Calculated properties

GeSb<sub>2</sub>Te<sub>4</sub> (GST124), 2D sheet by LDA -> calculated smallest direct gap 0.536 eV
PdPt<sub>3</sub>Ge<sub>4</sub> (Pm, #6) by PET-OMat-S (machine-learned potential) -> shear modulus (Hill average) 45.50 GPa, Young's modulus (Hill average) 122.9 GPa, highest zone-centre vibration of the computed cell 236.5 cm⁻¹
Ir2Au3 (Immm) by MACE-MPA-0 (machine-learned potential) -> bulk modulus 185 GPa
CoMnAs<sub>2</sub>P<sub>2</sub> (P2/m, #10), (1,1) superlattice by SevenNet-0 (machine-learned potential) -> volume 14.4 Å³ per atom
ZrHfSiGeO<sub>8</sub> (P2, #3), (2,2) superlattice by HSE06@PBE -> calculated band gap 6.32 eV
SnS<sub>2</sub> (tin(IV) sulfide), 2D sheet, bilayer, 180° twist, S on top of S by r²SCAN -> electron affinity 5.28 eV
Mg<sub>3</sub>AsP (Cmme, #67), (1,1) superlattice by PBEsol -> formation energy -0.46 eV per atom
CrPCl, 2D sheet by r2SCAN+rVV10 -> net magnetic moment 0.67 μB per atom
Ni<sub>4</sub>PtPdFe<sub>2</sub> (Pm, #6), (2,2) superlattice by EAM (force field) -> shear modulus (Hill average) 54.31 GPa, Young's modulus (Hill average) 146.8 GPa, Poisson's ratio (Hill average) 0.351, longitudinal speed of sound in a polycrystal 4.580 km/s, transverse speed of sound in a polycrystal 2.194 km/s, elastic Debye temperature 321.5 K
NaBaLi<sub>4</sub>Si<sub>2</sub> (Pmm2, #25), (1,1) superlattice by PBE+D3 (remark: doubtful: it includes the strain energy of another functional's geometry) -> formation energy -0.19 eV per atom
Pb2CSi (P-4m2) by LDA -> volume 23.0 Å³ per atom
Ti<sub>2</sub>CdZnC<sub>2</sub>Se<sub>2</sub> (Pmm2, #25), (2,2) superlattice by LDA -> formation energy -0.09 eV per atom
ordered SnSe<sub>0.5</sub>Te<sub>0.5</sub> (R-3m, #166) by PBEsol -> lattice constant a 4.332 Å, lattice constant c 21.12 Å, density 6.444 g/cm³, mean distance to the nearest neighbour 3.025 Å, mean distance from Sn to its 6 nearest neighbours 3.060 Å
NiCrAs (Pmm2, #25) by PET-OMat-S (machine-learned potential) -> shear modulus (Hill average) 21.07 GPa, Young's modulus (Hill average) 58.93 GPa, highest zone-centre vibration of the computed cell 297.2 cm⁻¹
TlLuPI, 2D sheet, two monolayers stacked with a 180° twist, thallium above iodine by rev-vdW-DF2 (remark: doubtful) -> electron affinity 4.01 eV
hexagonal indium(III) nitride by PBEsol -> volume 15.4 Å³ per atom [experiment: volume 15.39 Å³/atom (diffraction)]